DFT results

According to r2SCAN, YRh3C (Pm-3m) has a unscreened plasma energy of free electrons of 1.97 eV, a lowest plasmon of 7.62 eV, a sunlight absorbed by an opaque piece of 47 %, a daylight through a 10 nm film of 15 % and a mean interband ε2 from 800 to 2500 nm of 25.
Experimentally, WSeS (P3m1) has an optical gap of 1.84 eV (film, 1 layer, photoluminescence band centre). Experimentally, WSeS (alloy, P63/mmc) has an optical gap of 1.77 eV (1 layer, micro-photoluminescence peak). According to GW (G0W0@r²SCAN), WSeS (P-3m1) has a theoretical least direct gap of 1.29 eV, a quasiparticle weight at valence top of 0.76, a quasiparticle weight at conduction bottom of 0.76, a theoretical band gap with spin-orbit coupling of 1.08 eV and a theoretical least direct gap with spin-orbit coupling of 1.08 eV.
According to r²SCAN+rVV10, Tl3CePu2Te6 (C2/m) has a volume of 35.9 Å³/atom.
At the r2SCAN level, SrCoGa6 (P4/mmm) shows an absorption of a small sphere in water (400 to 700 nm) of 13 μm²/μm³ and an absorption of a small sphere in water (700 to 1350 nm) of 6.0 μm²/μm³.
According to r²SCAN+U, ZnCr2TiO6 (R3) has a volume of 10.0 Å³/atom.
At the r²SCAN shifted to the HSE06 gap level, SrTeO3 (Pnma) shows a refractive index at long wavelengths of 1.89, an electronic permittivity of 3.58, a refractive index at 589 nm of 1.93, a birefringence at long wavelengths of 0.129, a birefringence at 589 nm of 0.142 and a Abbe number of 29.
At the r2SCAN level, MgPt2Al9 (I41/amd) shows an electrons per atom (filled shells, Pt 5d) of 9.0, a band centre from the Fermi level (filled shells, Pt 5d) of -5.01 eV, an electrons per atom (filled shells, Al 3p) of 2.3 and a band centre from the Fermi level (filled shells, Al 3p) of -4.48 eV.
At the r²SCAN+U+rVV10 level, Tl2AgMnCl5 (Cmc2_1) shows an energy above hull of 32 meV/atom, a density of 5.42 g/cm³ and a formation energy with spin-orbit coupling of -1.147 eV/atom.
According to r2SCAN, YNiSi2 (R-3m) has an elastic constant (C11) of 268 GPa, an elastic constant (C12) of 100 GPa, an elastic constant (C13) of 65.8 GPa, an elastic constant (C33) of 179 GPa, an elastic constant (C44) of 80.1 GPa and an elastic constant (C14) of 39.2 GPa.
According to r2SCAN, TiMnRhPt (F-43m) has a unscreened plasma energy of free electrons of 4.48 eV, a lowest plasmon of 12.11 eV, a sunlight absorbed by an opaque piece of 44 %, a daylight through a 10 nm film of 19 % and a mean interband ε2 from 800 to 2500 nm of 28.
At the r²SCAN+rVV10 level, CsCuZnTe2 (Cmme) shows a field gradient Vzz (Cs) of 1.82 ×10²¹ V/m², a field gradient's asymmetry (Cs) of 0.40, a quadrupole coupling size (Cs) of 0.151 MHz, a highest NQR line (Cs) of 0.032 MHz, a field gradient Vzz (Cu) of -8.98 ×10²¹ V/m² and a field gradient's asymmetry (Cu) of 0.24.
At the r2SCAN level, RbDyO2 (R-3m) shows a field gradient Vzz (Rb) of -12.8 ×10²¹ V/m², a field gradient's asymmetry (Rb) of 0.00, a quadrupole coupling size (Rb) of 41.4 MHz, a highest NQR line (Rb) of 20.7 MHz, a field gradient Vzz (O) of 0.22 ×10²¹ V/m² and a field gradient's asymmetry (O) of 0.00.
At the r²SCAN+rVV10 level, SrLaO2At (P21/m) shows a field gradient Vzz (Sr) of 8.33 ×10²¹ V/m², a field gradient's asymmetry (Sr) of 0.43, a quadrupole coupling size (Sr) of 61.4 MHz, a highest NQR line (Sr) of 10.1 MHz, a field gradient Vzz (La) of 15.2 ×10²¹ V/m² and a field gradient's asymmetry (La) of 0.10.
According to r2SCAN, CaIr2Zn2B (P4/mmm) has a states at the Fermi level per eV per atom of its element (Ca 3d) of 0.46, a states at the Fermi level per eV per atom of its element (Ir 5d) of 0.23, a states at the Fermi level per eV per atom of its element (Zn 3d) of 0.008 and a states at the Fermi level per eV per atom of its element (B 2p) of 0.19.
At the r2SCAN level, La3NiIn5 (P-62m) shows a volume of 26.5 Å³/atom.
At the r²SCAN+U level, CeMn3Cr4O12 (Im-3) shows a site moments (Ce) of -0.91 μB, a site moments (Mn) of 3.44 μB and a site moments (Cr) of 2.41 μB.